crystal & symmetry & case & method & remark & result & expt. \\
\hline
ordered Sc0.5In0.5N(10-10) surface & R-3m & 4.7-Å-thick slab & PBEsol & - & mean distance to the nearest neighbour 2.094 Å; distance between the film's outermost nuclei 4.897 Å; shortest distance between two atoms 1.982 Å & - \\
Nb & Im-3m & (110) surface, 4.7 Å film & PBE & - & surface energy 2.11 J/m2 & Nb (Im-3m): mean surface energy 2.1 J/m² (high temperature, near melting point) \\
L12 PtNi3 & Pm-3m & Ag-on-Pt substitution, substituted fraction x = 1/8 & PET-OMat-S (machine-learned potential) & - & substitution energy 1.07 eV & - \\
wurtzite AlAs & P6_3mc & neutral antisite Al on the As sublattice, calculated in a cell of 72 atoms & r2SCAN & doubtful & net spin moment of the cell 0.500 μB; largest spin moment on one atom 0.059 μB & - \\
Pb2TeSe & P4/mmm & - & GFN1-xTB (tight binding) & - & volume 28.3 Å³/atom & - \\
wurtzite AlN & P63mc & C substituting for N, 12.5% C & LDA & - & net spin moment of the cell 1 μB; largest spin moment on one atom 0.371 μB & - \\
AlSe & C2/m & - & LDA & - & volume 24.6 Å³/atom & - \\
W3Ge2Si4(100) surface & C2/m & 11.9-Å-thick slab & PBEsol & - & work function 4.77 eV & - \\
FeCo3PtNi3 & P-4m2 & Al-on-Co substitution (next to 4 Co, 4 Ni and 4 Pt), substituted fraction x = 1/12 & LDA & - & density of states within about 0.4 eV of the Fermi level 1.152 states/eV per atom; spin polarisation near the Fermi level -47.46 %; net spin moment of the cell 35.93 μB; largest spin moment on one atom 2.566 μB & - \\
In2GaAlN4 & Cm & (010) surface, 8.4 Å film & BLYP & doubtful: it includes the strain energy of another functional's geometry & surface energy 1.28 J/m2 & - \\
CoAgIr & Imm2 & - & PBE & - & density of states within about 0.2 eV of the Fermi level 0.871 states/eV per atom; mean Fermi velocity 3.167 10⁵ m/s; spin polarisation near the Fermi level -8.88 %; largest spin moment on one atom 1.623 μB & - \\
CoNiCu & P3m1 & - & r2SCAN & - & density of states within about 0.2 eV of the Fermi level 0.918 states/eV per atom; mean Fermi velocity 3.448 10⁵ m/s; spin polarisation near the Fermi level -69.43 %; largest spin moment on one atom 1.905 μB & - \\
GeSSe & P3m1 & ultrathin sheet, 2-layer stack & LAK & - & electron affinity 5.79 eV & - \\
Ba2ZnMoO6 & Fm-3m & neutral Zn vacancy, 40-atom cell & r2SCAN & - & mean outward shift of the defect site's first shell of neighbours 0.058 Å; largest shift of a host atom 0.061 Å & - \\
In2GaP3 & Imm2 & - & PBE & - & calculated smallest direct gap 0.868 eV & - \\
Fe5Co4Ni(110) surface & P4/mmm & 7.9-Å-thick slab & PET-OMat-S (machine-learned potential) & - & surface energy 2.17 J/m2 & - \\
Li5Al4 & P-3m1 & Fe substituting for Al (next to 4 Al and 10 Li), 1 in 16 & PBEsol & - & lattice constant a 4.414 Å; lattice constant c 8.271 Å; mean distance from the doped site to its 14 nearest neighbours 2.820 Å; change in volume per atom -1.561 % & - \\
CdI2-type SnSe2 & - & neutral F in an interstitial position, calculated in a cell of 27 atoms & PBE+D3(BJ) & - & calculated widest gap near the Fermi level 0.280 eV; calculated gap between filled and empty levels 0.000 eV & undoped SnSe2 (P-3m1): band gap 1.0 eV \\
ordered Hg0.5Zn0.5Te(11-20) surface & R3m & 4.4-Å-thick slab & LDA & - & surface energy 0.26 J/m2 & - \\
WMoSeTe3 & P3m1 & - & HSE06 & - & calculated widest gap near the Fermi level 1.113 eV; calculated gap between filled and empty levels 1.113 eV & - \\
anatase TiO2 & I4_1/amd & - & PBEsol & doubtful: it includes the strain energy of another functional's geometry & energy of formation -3.15 eV/atom & formation enthalpy -939.7 kJ/mol (anatase, 298 K) \\
TaMo2(001) surface & Cmcm & 6.7-Å-thick slab & EAM (force field) & - & surface energy 2.18 J/m2 & - \\
Ge & - & neutral H in an interstitial position, calculated in a cell of 32 atoms & LDA & - & density of states within about 0.4 eV of the Fermi level 0.124 states/eV per atom & - \\
HfNCl & - & sheet & PBEsol & - & electron affinity 4.46 eV & - \\
ordered AlP0.5As0.5 & P3m1 & In-on-Al substitution (next to 3 As and 1 P), substituted fraction x = 1/18 & vdW-DF-C09 & doubtful: it includes the strain energy of another functional's geometry & substitution energy 0.87 eV & - \\
TiSnSSe3 & Pm & - & PBE+D3(BJ) & - & density of states within about 0.2 eV of the Fermi level 0.266 states/eV per atom & - \\
BiSbSeTe2 & R3m & Zn-on-Sb substitution, substituted fraction x = 1/7 & PBE+D3(BJ) & - & substitution energy 0.42 eV & - \\
Sb2S3 & R-3m & ultrathin sheet, 1L & HSEsol & - & electron affinity 5.04 eV & - \\
BiSb3Se5S & Pm & - & rev-vdW-DF2 & - & volume 27.1 Å³/atom & - \\
Na2PS3 & C2/m & - & PBEsol & - & volume 22.5 Å³/atom & - \\
Ni3S2 & R32 & (0001) surface, 7.0 Å film & r²SCAN+rVV10 & - & calculated band gap 0.00 eV & bulk Ni3S2 (R32): band gap 0 eV (a metal, no gap) \\
rutile-type SiO2 & - & N-on-O substitution, substituted fraction x = 1/16 & PBE0@PBE & - & calculated widest gap near the Fermi level 4.373 eV; calculated gap between filled and empty levels 3.448 eV; net spin moment of the cell 1 μB; largest spin moment on one atom 0.285 μB & undoped SiO2 (P42/mnm): optical gap 8.75 eV (single crystal, 290 K, optical absorption threshold) \\